ordered Ga$_{1.5}$Al$_{0.5}$O$_3$ (space group R3, No. 146) | revPBE | calculated maximum bandgap in the neighbourhood of the Fermi energy: 3.442 eV | calculated energy gap between occupied and unoccupied states: 3.442 eV [expt.: Ga1.5Al0.5O3 (alloy, monoclinic beta, C2/m): band gap = 5.15 eV (film, XPS energy loss onset)]
dhcp aluminum (space group P6$_3$/mmc, No. 194), (0001)-oriented surface, 16.5 Å film | PBE | vacuum work function: 4.1 eV [expt.: Al (fcc, Fm-3m): work function = 4.19 eV]
Si (space group C2/m), (001) surface, 11.0 Å film, hydrogen-capped | LDA | CBM depth below vacuum: 4.1 eV
Fe$_2$Ni$_3$ (space group R$\bar{3}$m, No. 166) | r²SCAN (remark: doubtful: it includes the strain energy of another functional's geometry) | formation energy per atom: 0.0 eV/atom
Co$_2$ZrSi$_2$ (space group I4/mmm, No. 139), neutral Si-site vacancy (V$_\text{Si}$), 25-atom cell | PBEsol | avg. 1NN radial relaxation around the defect (+ outward, − inward): -0.147 Å | largest displacement magnitude among host-lattice atoms: 0.193 Å
TiAl2 (space group I41/amd), (001) surface, 6.1 Å film | PBE | vacuum work function: 4.2 eV
GdCoNi4 (space group Cmmm) | WC | density of electronic states g(E) within roughly 0.4 eV on either side of the Fermi level: 1.222 states/eV per atom | spin polarization near the Fermi level: -39.46 % | maximum site-projected spin moment: 6.852 μB
LiCoAs (space group P4/nmm), neutral As-on-Li antisite, 24-atom cell, from the pure elements | WC (remark: doubtful: it includes the strain energy of another functional's geometry) | E$_{form}$: 1.8 eV
Ni3N (space group P6322), neutral N vacancy, 24-atom cell, Ni-rich | MACE-MPA-0 (machine-learned potential) | E$_{form}$: 0.2 eV
LuAl$_2$GaO$_6$ (space group Cm, No. 8) | MACE-MPA-0+D3(BJ) (machine-learned potential) | bulk modulus: 162 GPa
YInN$_2$ (space group P4/mmm, No. 123), neutral interstitial In (In$_\text{i}$), 32-atom cell, from the pure elements | rev-vdW-DF2 (remark: doubtful: it includes the strain energy of another functional's geometry) | E$_{form}$: 7.3 eV
yttrium tantalate (space group P2$_1$, No. 4), neutral Ta antisite on the Y site (Ta$_\text{Y}$), 24-atom cell | PBE0@PBE | calculated maximum bandgap in the neighbourhood of the Fermi energy: 4.970 eV | calculated energy gap between occupied and unoccupied states: 0.765 eV [expt.: undoped YTaO4 (P2/c): band gap = 5.1 eV (powder, absorption edge and luminescence excitation)]
tetragonal thallium indium ditelluride (space group I4/mcm, No. 140) | PBEsol | bulk modulus: 27 GPa [expt.: bulk modulus = 19.4 GPa (tetragonal TlSe-type (B37), powder, high-pressure synchrotron XRD)]
half-Heusler TiPtGe, (1 1 0)-oriented surface, 10.4 Å film | PBE (remark: doubtful: it includes the strain energy of another functional's geometry) | specific surface energy: 2.0 J/m²
LiFeN (space group P6$_3$mc, No. 186), (11$\bar{2}$0)-oriented surface, 8.8 Å film | PBEsol (remark: doubtful) | specific surface energy: 1.7 J/m²
IrPtGeSi (space group P2$_1$/m, No. 11), (0 1 0)-oriented surface, 7.3 Å film | PET-OMat-S (machine-learned potential) | specific surface energy: 1.5 J/m²
ordered SiS$_{0.25}$Se$_{1.75}$ (space group C2, No. 5) | PBE | V/N: 27 Å^3/atom
Na$_2$LiNi$_3$O$_6$ (space group P$\bar{1}$, No. 2), (0 0 1)-oriented surface, 6.2 Å film | PBE | net spin moment: 0.2 μ_B/atom
yttrium oxide (space group R$\bar{3}$c, No. 167) | PBEsol | unit cell dimension a: 5.753 Å | c lattice constant: 14.94 Å | mass per unit volume: 5.254 g/cm³ | average nearest-neighbor distance: 2.223 Å | minimum distance between any two atoms: 2.223 Å [expt.: Y2O3 (Ia-3): density = 5.01 g/cm³ (298 K)]
CdO (space group Fm-3m), (110) surface, 6.7 Å film | PBEsol | specific surface energy: 1.3 J/m² [expt.: CdO (Fm-3m): mean surface energy = 0.5 J/m² (rough surface enthalpy from heat of dissolution of powder, heat of solution calorimetry)]
lithium aluminum hydride (space group P$\bar{4}$3m, No. 215), (1 1 0)-oriented surface, 11.3 Å film | PET-MAD-S 1.6 (machine-learned potential) | specific surface energy: 0.2 J/m²
AgCu (space group P3m1) | EAM (force field) | isotropic shear modulus μ (Hill approximation): 46.18 GPa | VRH-averaged elastic modulus E: 124.8 GPa | c$_{11}$: 224.1 GPa | c$_{12}$: 124.7 GPa | c$_{13}$: 89.71 GPa | c$_{33}$: 204.7 GPa
cubic tungsten trioxide, N substituting for O (N$_\text{O}$), 1 in 24 | r²SCAN | net spin magnetisation per cell: 1 μB
willemite-II silicon nitride, neutral interstitial N (N$_\text{i}$), 28-atom cell | r²SCAN | calculated maximum bandgap in the neighbourhood of the Fermi energy: 1.656 eV | calculated energy gap between occupied and unoccupied states: 1.111 eV [expt.: undoped Si3N4 (amorphous): band gap = 5.0 eV (approximate value)]
Mo6CoNiB6 (space group C2/m) | PBE | calculated energy band gap: 0.0 eV
Ta$_2$ZnS$_4$ (space group P$\bar{3}$m1, No. 164), 2D sheet, 2 layers | PBE+D3(BJ) | vacuum work function: 5.3 eV
ordered Ta$_{0.375}$Nb$_{0.625}$N (space group Pm, No. 6), neutral N-site vacancy (V$_\text{N}$) (site 3 of 4), 32-atom cell, from the pure elements | PET-OMAD-S (machine-learned potential) | E$_{form}$: 2.3 eV
ordered InP$_{0.5}$As$_{0.5}$ (space group P$\bar{4}$m2, No. 115), neutral In antisite on the P site (In$_\text{P}$), 32-atom cell, from the pure elements | PET-OMat-S (machine-learned potential) | E$_{form}$: 2.0 eV
Sn$_2$Si$_4$C$_5$Ge (space group Pm, No. 6), neutral Li interstitial defect (Li$_\text{i}$), 24-atom cell, from the pure elements | LDA (remark: doubtful: it includes the strain energy of another functional's geometry) | E$_{form}$: -0.3 eV
Si$_2$CGe (space group P3m1, No. 156), Sb substituting for Si (Sb$_\text{Si}$) (3-fold site), 1 in 18 | RPBE (remark: doubtful: it includes the strain energy of another functional's geometry) | ΔE$_{sub}$: 0.4 eV
Pb3SeTe2 (space group I4/mmm) | PBEsol | V/N: 32 Å^3/atom
ordered In$_{0.5}$Ga$_{0.5}$Se$_{0.5}$Te$_{0.5}$ (space group R3m, No. 160), 2D sheet, 3 layers | PBE+D3(BJ) (remark: doubtful) | CBM depth below vacuum: 4.9 eV